Calculated properties

Crystal & Space group & Case & Method & Result & experiment \\
\hline
NaOs2O6 & Fm-3m & - & r²SCAN & magnetic moment 0.00 μB per atom & - \\
barium bromide iodide (BaIBr) & Pnma & - & HSE & formation energy -2.27 eV per atom & - \\
Bi2NiMnO6 & R3 & - & r2SCAN+U & formation energy -1.50 eV per atom & - \\
rubidium hexafluorobismuthate (RbBiF$_{6}$) & R$\bar{3}$ & - & HSE & theoretical band gap 5.57 eV & - \\
Tl3TaSe6 & C2 & - & r²SCAN & volume 32.7 Å³ per atom & - \\
Be$_{3}$O(BO$_{3}$)Br & C2 & - & r2SCAN+rVV10 & density 2.40 g/cm³; energy above competing phases 86 meV/atom; cohesive energy 5.97 eV/atom & - \\
RbBaCuC$_{4}$ & R3m & - & HSE & formation energy 0.26 eV per atom & - \\
BeGaBS4 & I-4 & - & HSE & theoretical least direct gap 3.83 eV & - \\
ScTi$_{2}$Cu$_{2}$Si$_{3}$ & Cmcm & - & GGA-PBE & theoretical band gap 0.00 eV & - \\
UO$_{2}$(OH)$_{2}$·H$_{2}$O & Cc & - & r2SCAN+rVV10 & magnetic moment 0.00 μB per atom & - \\
CuTiCl$_{2}$F$_{4}$ & I$\bar{4}$m2 & - & r2SCAN+U & density 3.04 g/cm³; energy above competing phases 95 meV/atom; states at Fermi level 0.25 per eV per atom & - \\
NaBaH$_{3}$ & I4/mcm & gap: HSE06, wavelength: 589, thickness: 500 & r2SCAN with independent particles and HSE06's gap & spread of the onset of absorption between polarisations 0.26 eV; absorption coefficient at 589 nm 0.00 per μm; electronic permittivity by independent particles 3.73; Abbe number 14.9 & - \\
(C$_{2}$H$_{6}$O)(Br$_{2}$) & C2/c & - & r2SCAN+D4 & volume 14.5 Å³ per atom & - \\
MgSiF6 & P312 & - & HSE & magnetic moment 0.00 μB per atom & - \\
cubic Na3SbSe4 & I-43m & - & HSEsol & volume 25.5 Å³ per atom & volume 26.38 Å³/atom (diffraction) \\
YAlCrS$_{4}$ & I$\bar{4}$ & - & r2SCAN+rVV10 & magnetic moment 0.00 μB per atom & - \\
CsSnF3 & P213 & - & r2SCAN+rVV10 & volume 25.7 Å³ per atom & CsSnF3 (P21/c): volume 22.72 Å³/atom (296 K, diffraction) \\
Ar$_{2}$LuInF$_{6}$ & Fm$\bar{3}$m & - & r²SCAN & theoretical band gap 6.04 eV & - \\
BeCN2 & Cmc21 & - & r2SCAN, from the elastic constants & longitudinal sound speed of a polycrystal 11.11 km/s; shear sound speed of a polycrystal 6.07 km/s; Debye temperature from the elastic constants 840 K & - \\
LiLa$_{2}$ScS$_{5}$ & Cmc2$_{1}$ & - & GGA-PBE & volume 21.5 Å³ per atom & - \\
RbAg$_{2}$LuF$_{6}$ & R3 & - & PBE0 & theoretical least direct gap 4.98 eV; density 5.52 g/cm³ & - \\
manganous chloride (MnCl$_{2}$) & Cm & - & GGA-PBE & volume 24.3 Å³ per atom & - \\
VTcO$_{4}$ & I4$_{1}$md & - & r2SCAN+U & formation energy -2.12 eV per atom & - \\
PbThO$_{2}$(TeO$_{3}$) & Cm & - & r2SCANh & magnetic moment 0.00 μB per atom & - \\